compound  symmetry  system  functional  remark  result  experimental value
Nb-Pt-Al compound Nb6PtAl  Pm-3, #200  -  HSE  -  enthalpy of formation -0.4 eV/atom  -
BaPdF6 (barium palladium fluoride)  Fm-3m, #225  -  evGW0@PBEsol  -  calculated electronic band gap 6.8 eV  -
Gd-Pd-In compound GdPd2In  Fm-3m, #225  +1% biaxial strain in the (001) plane  optB88-vdW+U  -  electronic DOS in a window of about ±0.2 eV centered on the Fermi energy 0.574 states/eV per atom; average electron speed at the Fermi level 6.319 10⁵ m/s; spin polarization near the Fermi level 3.44 %; highest spin moment of any atom 6.914 μB; ΔE vs. the undeformed cell 1.051 meV atom⁻¹; ⟨σ∥⟩ (tension positive) 0.975 GPa  -
Ge1 Hf1 O4  Cmmm, #65  +3% biaxial strain in the (001) plane  r²SCAN  -  average volume per atom 11 A^3/atom  unstrained Ge1 Hf1 O4 (I41/a): volume 10.34 Å³/atom (diffraction)
L12-ordered Ni3Co  -  +2.4% biaxial strain in the (001) plane  PET-OMat-S (machine-learned potential)  -  lowest optical-branch frequency at the BZ center (negative for an imaginary mode) 171.9 cm-1  -
Cu4AlGaS6 (copper aluminum gallium sulfide)  Cm, #8  +1.2% biaxial strain in the (001) plane  HISS  -  average volume per atom 19 A^3/atom  -
S2 Se1 Sn2 Te1  P3m1, #156  -  r2SCAN+rVV10  without LO-TO splitting  ω_max(Γ) 316 cm-1  -
Ga2Sc2AlN5 (gallium scandium aluminum nitride)  R3m, #160  -  r²SCAN  -  static relative permittivity 48  -
Ba-Sr-Sc compound Ba2SrSc  P4mm, #99  -  GGA-PBEsol  -  average volume per atom 45 A^3/atom  -
C2 Cu1 N2 Se2  P-1, #2  on the lattice of CuC2N2S2  r2SCAN+D3(BJ)  -  lowest optical-branch frequency at the BZ center (negative for an imaginary mode) 52.80 cm-1  -
Ru2Si  Fm-3m  at 4 GPa  HSE  -  electronic DOS in a window of about ±0.2 eV centered on the Fermi energy 0.797 states/eV per atom; average electron speed at the Fermi level 6.168 10⁵ m/s  -
K2AgSb  Cmcm  -  r²SCAN  -  longest Sb bond length in the first coordination shell 2.702 Å  -
BaSnV2O8 (barium tin vanadium oxide)  P-3m1, #164  -  r²SCAN  -  enthalpy of formation -2.6 eV/atom  -
Cr-Co-Ga compound CrCo2Ga  I4/mmm, #139  -  GGA-PBEsol  -  electronic DOS in a window of about ±0.4 eV centered on the Fermi energy 0.976 states/eV per atom; spin polarization near the Fermi level 82.55 %; maximum phonon frequency at Γ (simulation cell) 282.5 cm-1; highest spin moment of any atom 1.498 μB  -
Mg2RuH6 (magnesium ruthenium hydride)  Fm-3m, #225  -  r²SCAN  -  cell length a 6.606 Å; density ρ 3.587 g/cc; nearest-neighbor distance averaged over all atoms 1.816 Å  -
BaSrTa2O6 (barium strontium tantalum oxide)  P4/mmm, #123  +3.6% shear strain between [001] and [110]  GGA-PBEsol  -  intrinsic resistivity at 300 K 10 uOhm cm  -
In2Ga5P3As4  R3m  -  r²SCAN  -  electron band mass 0.07 m_e  -
Ti-Ta-Ru compound Ti2Ta2Ru  I4/mmm, #139  -  PET-OMat-S (machine-learned potential)  -  G_Hill 41.04 GPa; VRH-averaged elastic modulus E 114.0 GPa; elastic constant C11 219.6 GPa; elastic constant C12 148.4 GPa; elastic constant C13 151.6 GPa; elastic constant C33 206.0 GPa  -
As1 Ca1 La1 Te1  R3m, #160  -  GGA-PBEsol  -  electron band mass 0.33 m_e  -
SrPtAs2 (strontium platinum arsenide)  P2/m, #10  -  HISS  -  Debye temperature from elastic constants 242.4 K  -
Sr-Y-Ir compound SrYIr4  F-43m, #216  -  rVV10  -  enthalpy of formation -0.6 eV/atom  -
Ba4P2O  Cmce  -  PBEsol+D3(BJ)  doubtful: it includes the strain energy of another functional's geometry  enthalpy of formation -1.5 eV/atom  -
Sr-Ti-Pt-In compound SrTiPt2In  I-4m2, #119  -  PET-MAD-S 1.6 (machine-learned potential)  -  lowest optical-branch frequency at the BZ center (negative for an imaginary mode) 79.80 cm-1  -
Au-Cu-In compound Au4CuIn  C2/m, #12  on the lattice of Au4AgIn  r²SCAN  -  nearest-neighbor distance averaged over all atoms 2.892 Å; average nearest-neighbor distance at the 12-coordinate Cu site 2.936 Å  -
K2TiNbO6 (potassium titanium niobium oxide)  Fm-3m, #225  -  HSE  -  electronic DOS in a window of about ±0.2 eV centered on the Fermi energy 0.398 states/eV per atom  -
γ'-MoC  P63/mmc, #194  on the lattice of MoN  r²SCAN  without LO-TO splitting  ω_max(Γ) 734 cm-1  -
TiF (titanium fluoride)  R-3m, #166  +2% biaxial strain in the (0001) plane  HSE06+D3(BJ)  doubtful: the average over energy may be far from the value at the Fermi level itself, and can even change the other way  electronic DOS in a window of about ±0.2 eV centered on the Fermi energy 0.149 states/eV per atom  -
CuAl2-type FeGe2  -  at 6 GPa  r²SCAN  -  net spin moment 0.5 μB/atom  -
Bi1 Sb1 Te3  P2/m, #10  at 1 GPa  r2SCAN+D3(BJ)  -  average volume per atom 33 A^3/atom  -
BeCdO2 (beryllium cadmium oxide)  P-4m2, #115  -  PBEsol+D3(BJ)-ATM  -  calculated lowest direct band-gap energy E_dir 0.955 eV  -
Cs2GeCl6  Fm-3m  -  HSE06+BSE  -  binding energy of the lowest zero-momentum exciton 1.627 eV; lowest dipole-allowed exciton energy 2.632 eV  -
Mg1 O3 Si1  R32, #155  -  rigid-ion Morse (force field)  without LO-TO splitting  ω_max(Γ) 914 cm-1  Mg1 O3 Si1 (R-3): highest zone-centre phonon 802 cm⁻¹ (powder, 293 K, Raman spectroscopy)